Experiment gives TiO2 (P42/mnm) a shear modulus of 108.1 GPa (rutile), a Young's modulus of 277 GPa (rutile), a C11 of 268 GPa (single crystal, 300 K), a C12 of 176 GPa (rutile, single crystal, 293 K) and a C13 of 146.6 GPa (rutile, single crystal).
Task: estimate the r2SCAN meta-GGA result for rutile TiO2.
Answer: shear modulus (VRH average) 118.8 GPa, E_VRH 304.9 GPa, elastic stiffness constant C11 290.3 GPa, elastic stiffness constant C12 199.5 GPa and elastic stiffness constant C13 164.5 GPa

Q: What does HSE06 hybrid DFT give for MoZr2Se3Te3 [P3m1] (remark: doubtful: it includes the strain energy of another functional's geometry)?
A: The E_form is -0.95 eV/atom.

Task: estimate the HSE06 hybrid DFT result for intermetallic SrAg2Pb2 [P4/nmm] (using the SrAg2Sn2 cell parameters).
Answer: theoretical electronic band gap 0.00 eV

Q: What does r2SCAN meta-GGA give for the indium scandium zinc oxide InScZnO4 [R3m] (+2% equibiaxial strain in (0001)) (remark: doubtful)?
A: The hole effective mass (harmonic mean over directions) is 2.664 m_0.

Task: estimate the vdW-DF-C09 result for the strontium iridium silicide SrIr2Si2 [I4/mmm].
Answer: E_form -0.91 eV/atom

Q: What does r2SCAN meta-GGA give for Mg3Sc4Al [P4/mmm]?
A: The elastic stiffness constant C33 is 72.29 GPa, the elastic stiffness constant C44 is 69.17 GPa, the Hill-averaged Poisson ratio is 0.238, the polycrystalline P-wave velocity is 6.379 km/s, the polycrystalline shear wave velocity is 3.742 km/s and the Debye characteristic temperature from elastic data is 439.7 K.

Q: What does LDA+SOC give for intermetallic Fe2Pd2Ni3 [C2/m]?
A: The electronic density of states near the Fermi level (within about 0.2 eV) is 1.014 states/eV per atom, the maximum atom-resolved spin moment is 2.697 μ_B and the maximum absolute local orbital moment is 0.056 μ_B.

Task: estimate the HSE06 hybrid DFT result for intermetallic MgLi5Mn3Ni3 [Imm2].
Answer: volume 14.2 Å^3/atom